Calculated properties

Formula; Space group; Case; Theory; Remark; Result; measured
KLaHfSnO6; P4mm; -; PBEsol; -; mean atomic volume 13.5 Å3/atom; -
lanthanum aluminate; Imma; P = 1.5 GPa; PBE; -; hole eff. mass (directional harmonic avg.) 1.562 m₀; -
BaPb₂S₃; P3̄m1; -; PBEsol; -; "VRH shear modulus G 28.85 GPa; Hill Young's modulus EH 73.69 GPa; elastic stiffness coefficient c11 90.63 GPa; elastic stiffness coefficient c12 29.81 GPa; elastic stiffness coefficient c13 43.87 GPa"; -
CdHgSe₂; R3m; -; MACE-MPA-0 (machine-learned potential); -; mean atomic volume 30.7 Å3/atom; -
AgTaO3; R-3c; -; PBEsol; -; mean atomic volume 12.0 Å3/atom; AgTaO3 (R3c): volume = 12.10 Å³/atom (diffraction)
AuInSe₂; P3m1; -; RPBE+D3; -; "density of states N(E) averaged over approximately EF ± 0.2 eV 0.183 states/eV per atom; average vF 3.803 10⁵ m/s"; -
Mg₃ZnO₄; R3̄m; under uniaxial strain of -1% in the [112̄0] direction; MACE-MPA-0 (machine-learned potential); -; "elastic strain energy 0.781 meV per atom; uniaxial stress (tension positive) -2.582 GPa"; -
V6PtSi; Pm-3; -1.5% biaxial strain in the (001) plane; PET-OMat-S (machine-learned potential); -; mean atomic volume 13.1 Å3/atom; -
trigonal lithium niobate; -; -; PBEsol; -; "lattice parameter a 5.133 angstrom; c lattice constant 13.81 angstrom; crystal density 4.673 g/cm^3; ⟨dNN⟩ 1.917 angstrom; min. O–1NN distance 1.884 angstrom; longest center-to-vertex distance in the O coordination polyhedron 2.238 angstrom"; a = 5.148 Å (trigonal, single crystal), density = 4.7 g/cm³ (single crystal, Li-deficient)
titanium monosilicide; Cmmm; under biaxial strain of +2.25% in the (001) plane; PBEsol; -; "longest center-to-vertex distance in the Ti coordination polyhedron 2.805 angstrom; perpendicular strain ε⊥ along the (001) normal -1.736 %"; -
layered double perovskite BaLaCo₂O₆; -; -; AM05; doubtful; magnetic moment per atom 0.44 μ_B/atom; saturation moment per atom = 0.4 μB (5 K, SQUID magnetometry)
Zn₃GaAlO₆; R3m; under uniaxial strain of +3% in the [0001] direction; SevenNet-0 (machine-learned potential); -; "elastic strain energy 6.781 meV per atom; uniaxial stress (tension positive) 6.520 GPa"; -
zinc metastannate; R32; under biaxial strain of -3.6% in the (0001) plane; HSE06@PBE; -; computed Eg 2.91 eV; ZnSnO3 (phase not stated): band gap = 3.5 eV (1e+20 carriers per cm³)
Cu₃FeSb₂; P4mm; -; MACE-MPA-0 (machine-learned potential); -; "elastic stiffness coefficient c44 33.44 GPa; Voigt-Reuss-Hill Poisson ratio ν_VRH 0.347; longitudinal sound speed in the polycrystalline material 3.842 km s⁻¹; transverse wave speed cT in a polycrystalline solid 1.862 km s⁻¹; Debye temperature from elastic wave velocities 247.0 K"; -
BaPbZr₂O₆; Amm2; under biaxial strain of -1% in the (100) plane; PBEsol; -; mean atomic volume 14.4 Å3/atom; -
Li₂TaOsO₆; R3; -; PW91; doubtful: it includes the strain energy of another functional's geometry; formation energy -2.03 eV per atom; -
Ti8CN7; Cmmm; +3% biaxial strain in the (001) plane, other dimensions held; rSCAN; -; density of states N(E) averaged over approximately EF ± 0.4 eV 0.421 states/eV per atom; -
CoNiSi₄; R3̄m; under uniaxial strain of +3% in the [0001] direction; PBE; -; mean transverse strain ε_trans -0.650 %; -
Sn2SiGeO8; Pmmm; -0.5% uniaxial strain along [100]; PET-MAD-S 1.6+D3(BJ) (machine-learned potential); -; "elastic strain energy 0.305 meV per atom; uniaxial stress (tension positive) -1.899 GPa"; -
YNi₄B; P6/mmm; -; r²SCAN; -; mean atomic volume 12.2 Å3/atom; -
NiAl; R-3m; -; PBE; -; "density of states N(E) averaged over approximately EF ± 0.2 eV 0.378 states/eV per atom; average vF 6.555 10⁵ m/s"; -
HfZrTi₂O₈; P4̄m2; under biaxial strain of -0.8% in the (110) plane; PBEsol; -; "elastic strain energy 1.098 meV per atom; average in-plane normal stress (+ tensile, − compressive) -1.570 GPa"; -
WMo3N4; P-6m2; -; MS2; -; density of states N(E) averaged over approximately EF ± 0.2 eV 0.327 states/eV per atom; -
Cu2AuAl; Fm-3m; at 2.5 GPa; r²SCAN; -; computed Eg 0.00 eV; -